Calculated properties

According to r2SCAN+rVV10, Ba2InSb2F (P2_12_12_1) has a bulk modulus B_0 of 38 GPa.
At the r2SCAN+U level, NiAl2GeO6 (R3) shows a ΔH_f of -2.50 eV/atom.
At the r2SCAN+U ΔSCF, scaled to measurement level, Ba2Ca3Si2N6 (C2/m) shows an estimated lowest 4f→5d absorption energy of Ce³⁺ of 1.86 eV.
At the r2SCAN+rVV10 level, Ti(CN2)2 (Pbcn) shows a ΔH_f of -0.46 eV/atom.
At the r2SCAN+rVV10 level, Ba3PbO (Imma) shows an atomic volume of 32.4 A^3/atom. When Ba3PbO (Pm-3m) is measured, the volume is 32.54 Å³/atom (diffraction).
At the r2SCAN+rVV10 level, Na2BaO2 (P-3m1) shows a magnetic moment per atom of 0.00 Bohr magnetons per atom.
According to r²SCAN, Y7HfN8 (Fm-3m) has a magnetic moment per atom of 0.00 Bohr magnetons per atom.
According to r²SCAN, Ca2YTh3Sb6 (C2/m) has a bulk modulus B_0 of 60 GPa.
At the HSE06 level, strontium pyrosulfate (Pa-3) shows a computed energy gap of 7.34 eV.
According to r2SCAN+rVV10, In2SbSe2 (C2/m) has a magnetic moment per atom of 0.00 Bohr magnetons per atom.
At the r2SCAN+rVV10 level, a (110) slab of Ca3SbO (Pm-3m) shows a surface energy γ of 0.50 J m-2.
According to r2SCAN+rVV10, GaAl5Se6 (C2/m) has a magnetic moment per atom of 0.00 Bohr magnetons per atom.
According to HSE06, the V_O[0] defect in ZnBeO2 (Pna2_1) has a ΔM_tot per vacancy of 0.00 μ_B.
At the an estimate of Ce³⁺'s light (PBEsol ΔSCF and a learned potential's force constants, scaled to measurement) level, LaMgAlSiN4 (I-4) shows an estimated Ce³⁺ 5d–4f photoluminescence (PL) energy of 2.40 eV.
According to r²SCAN, Sc3As2 (Pnma) has a computed energy gap of 0.00 eV.
According to HSEsol, Cs24Sn7Sb2Te23 (P1) (no spin) has a density ρ of 4.66 g/cm^3.
At the r²SCAN level, CuZn7Be7InS16 (R3m) shows a ΔH_f of -0.98 eV/atom.
According to r²SCAN, litidionite (KNaCuSi4O10) has a density ρ of 2.90 g/cm^3, a formation energy ΔE_cp relative to the most competing phases of 1 meV/atom and an E_coh of 5.72 eV/atom. Experiment gives it a density of 2.75 g/cm³ (litidionite, measured specific gravity).
According to PBEsol, titanium monoaluminide (C2/m) has a ΔH_f of -0.39 eV/atom. Experimentally, TiAl (P4/mmm) has a formation enthalpy of -17.4 kcal/mol, or -0.377 eV/atom (298 K).
At the r²SCAN level, Gd(OH)Se (P21/m) shows a ΔH_f of -2.14 eV/atom.
At the r²SCAN level, Zn2GaF7 (P-1) shows a bulk modulus B_0 of 82 GPa.
At the r²SCAN level, Al4W5ReN12 (Amm2) shows an elastic shear modulus of 206 GPa and a Young's modulus E of 502 GPa.
At the r²SCAN level, a (100) slab of Mg8Zn8Sn8Ge8AsN31 (P1) (remark: may be polar) shows a surface energy γ of 1.54 J m-2.
At the r2SCAN+D4 level, Li2Bi4Te (R-3m) shows an atomic volume of 33.1 A^3/atom.
At the r²SCAN level, Fe3Co7 (P4/mmm) shows a magnetic moment per atom of 2.17 Bohr magnetons per atom.
At the r²SCAN level, hexagonal YGaO3 (P6_3cm) shows a ΔH_f of -2.99 eV/atom.
At the r2SCAN+rVV10 level, HfGaSb (P4/nmm) shows a bulk modulus B_0 of 101 GPa.
At the r²SCAN level, Ir7PtBe2Ga6 (P4mm) shows a ΔH_f of -0.50 eV/atom.
According to r²SCAN, KNa2CaPd6B2 (P6/mmm) has an atomic volume of 18.1 A^3/atom.
At the r2SCAN+rVV10 level, CsNa2TlHfO4 (Ima2) shows a computed energy gap of 3.33 eV.
According to r²SCAN, a (010) slab of CaCdBe(SO4)F4 (Amm2) has a surface energy γ of 0.33 J m-2.
At the r2SCAN+rVV10 level, CdGe3Se4 (R-3m) shows an atomic volume of 24.8 A^3/atom.